Computed values

When B2 CoFe is calculated with DFT-LDA, the atomic volume is 10.6 Å³/atom. Measurements on it find a volume of 11.66 Å³/atom (diffraction).
We ran DFT (r2SCAN) on AgW in Pm$\bar{3}$m (pressurized to 2 GPa) and found that its atomic volume is 16.2 Å³/atom.
We ran PET-OMat-S (machine-learned potential) on HgMgCa$_2$N$_2$I$_2$ in Cmm2 and found that its minimum optical phonon frequency ω$_{min}$ at the Γ point (imaginary modes negative) is 47.56 1/cm.
We ran DFT (PBE) on Ti$_2$Hf$_2$C$_3$N in R3m (ε_[1$\bar{1}$00] = -1.6%, uniaxial) and found that its cell parameter a is 3.141 Å, its lattice parameter c is 30.98 Å, its ρ$_{calc}$ is 9.370 g cm⁻³, its avg. NN distance r$_{NN}$ is 2.195 Å, its shortest Ti–neighbor distance in the first coordination shell is 2.138 Å and its distance from Ti to its farthest first-shell neighbor is 2.256 Å.
When InAlO$_3$ in R32 (at the lattice parameters of ScInO$_3$) is calculated with BLYP, the theoretical band-gap energy is 1.60 eV.
When Ba3SrSn4O12 in Pmm2 (+2.4% uniaxial strain along [100], other dimensions held) is calculated with DFT (PBEsol), the E$_{strain}$ is 6.271 meV atom⁻¹ and the σ (uniaxial, tension positive) is 6.164 GPa.
When Sr2OCl2 in Cmmm (at 6 GPa) is calculated with PET-OMAD-S (machine-learned potential), the atomic volume is 20.7 Å³/atom.
We ran DFT-LDA on AlRu$_2$Ti in P4/mmm (ε_[001] = +3%, uniaxial) and found that its minimum optical phonon frequency ω$_{min}$ at the Γ point (imaginary modes negative) is 156.3 1/cm.
When 3C-silver is calculated with optB86b-vdW, the atomic volume is 17.1 Å³/atom. Experiment gives it a volume of 16.87 Å³/atom (diffraction).
When Li$_2$Cs$_2$SiO$_4$ in P$\bar{1}$ is calculated with DFT (PBE), the theoretical E$_g$ (direct) is 3.928 eV.
We ran PET-OMat-S (machine-learned potential) on CoLi$_2$Cl$_4$ in Cmmm and found that its atomic volume is 19.4 Å³/atom.
When HgCdSeTe in I-4m2 is calculated with DFT (r2SCAN), the ρ$_{calc}$ is 6.681 g cm⁻³, the avg. NN distance r$_{NN}$ is 2.722 Å, the cell parameter a is 9.018 Å and the lattice parameter c is 12.70 Å.